KScTe2 (R-3m) by r²SCAN+rVV10 → calculated least direct gap 1.60 eV
Cu2Se4SiSr (#23) by HSE06 → calculated least direct gap 1.30 eV
SnF3 (Fm-3m) by HSE06 → calculated least direct gap 4.69 eV
NaCaIBr2 (Cmcm) by r²SCAN+rVV10 → calculated least direct gap 4.04 eV
MgO8Ti2Zn3 (#17) by HSE06 → calculated least direct gap 4.17 eV
thallium pertechnetate (#62) by HSE06 → calculated least direct gap 3.44 eV, calculated band gap with spin-orbit coupling 3.27 eV
Ge2HN3 (#36) by HSE06 → calculated least direct gap 4.74 eV
KO8S2Sc (#147) by HSE06 → calculated least direct gap 6.83 eV
sodium trititanate (#11) by HSE06 → calculated least direct gap 4.86 eV [experiment: optical gap = 3.7 eV (pristine, undoped, UV-vis diffuse reflectance)]
calcium hexafluoroplumbate (#148) by HSE06 → calculated least direct gap 5.99 eV
NaLiNb2O6 (P-31c) by HSE06 → calculated least direct gap 5.60 eV
C3Ca2SSr (#4), no spin by r²SCAN → calculated least direct gap 1.38 eV
AuO2Y (#166) by HSE06 → calculated least direct gap 3.60 eV, calculated band gap with spin-orbit coupling 3.32 eV, density 8.02 g/cm³, energy above competing phases 30 meV/atom
LuAuO2 (R-3m) by HSE06 → calculated least direct gap 3.47 eV
BaBiF6Na (#143) by r²SCAN → calculated least direct gap 6.03 eV
CIPSe (#146) by HSE06+D3 → calculated least direct gap 1.98 eV, density 5.24 g/cm³
AuLiS (#63) by HSE06 → calculated least direct gap 2.77 eV
MgCN2 (R-3m) by HSE06 → calculated least direct gap 5.87 eV, density 2.45 g/cm³, energy above competing phases -267 meV/atom
AgScS2 (R3m) by r²SCAN → calculated least direct gap 2.26 eV
K2NaZn3P3 (P-6m2) by HSE06 → calculated least direct gap 1.55 eV
Br6Cs2PbV (#225) by r²SCAN+U+rVV10 → calculated least direct gap 2.63 eV
HgNaO4P (#63) by HSE06 → calculated least direct gap 3.64 eV
CdGa2I8 (#147) by HSE06 → calculated least direct gap 2.15 eV
Ba3Bi2Na3Sb (#189) by HSE06 → calculated least direct gap 1.17 eV
SrSn2N2 (R3m) by r²SCAN → calculated least direct gap 1.28 eV
Al(SO4)(OH) (C2/c) by r²SCAN+rVV10 → calculated least direct gap 6.99 eV
magnesium antimonate (#162) by HSE06 → calculated least direct gap 4.47 eV, density 5.74 g/cm³, energy above competing phases 66 meV/atom [experiment: MgSb2O6 (P42/mnm): band gap = 4.05 eV (powder, UV-vis diffuse reflectance); MgSb2O6 (byströmite, P42/mnm): density = 5.99 g/cm³ (calculated from X-ray cell)]
zinc fluoride (#141) by HSE06 → calculated least direct gap 7.02 eV [experiment: ZnF2 (P42/mnm): band gap = 7.0 eV]
K3Ag2Cl5 (Imm2) by HSE06 → calculated least direct gap 4.10 eV
BrSY (#59) by HSE06 → calculated least direct gap 3.85 eV
Ba2AcSbO6 (R-3) by HSE06 → calculated least direct gap 5.79 eV
IO3PZn (#4) by HSE06 → calculated least direct gap 4.54 eV